Compound, Space group, System, Method, Remark, Result, experiment
MnFe2Ni3, "Pmmm, No. 47", -0.75% equibiaxial strain in (100), PET-OMat-S (machine-learned potential), -, energy relative to the unstrained structure 1.285 meV atom⁻¹; average of the two in-plane principal stresses (tension taken as positive) -2.481 GPa, -
ordered W0.5Mo0.5Te2, "Pmn2_1, No. 31", -1% equibiaxial strain in (001), PBE+D3(BJ), -, a 3.450 Å; unit-cell edge length b 6.232 Å; c lattice constant 13.59 Å; volumetric mass density 8.985 g/cm³; mean nearest-neighbour (NN) spacing 2.736 Å; minimum first-shell distance around Mo 2.709 Å, -
fcc nickel, -, -, PBEsol, -, cell volume per atom 10.4 Å^3/atom, volume 10.94 Å³/atom (diffraction)
ordered CdSe0.5S0.5, "P-4m2, No. 115", under uniaxial strain of +2% in the [100] direction, PBEsol, without LO-TO splitting, maximum zone-center phonon frequency (no LO-TO splitting) 251 cm-1, -
tetragonal cesium superoxide, -, at 2 gigapascals, PBEsol, -, cell volume per atom 20.7 Å^3/atom, CsO2 (I4/mmm) at ambient pressure: volume 24.55 Å³/atom (diffraction)
ordered AlP0.25As0.75, "P-43m, No. 215", under uniaxial strain of -2% in the [001] direction, HSE06@PBE, -, computed E_g^dir 1.848 eV, -
Y2CdS4 thiospinel, -, -, PBE0@PBE, -, computed band gap 2.83 eV, -
Ge2SbGaTe5, "P3m1, No. 156", -, r2SCAN, -, D(E) averaged from about 0.2 eV below to about 0.2 eV above E_F 0.224 states/eV per atom, -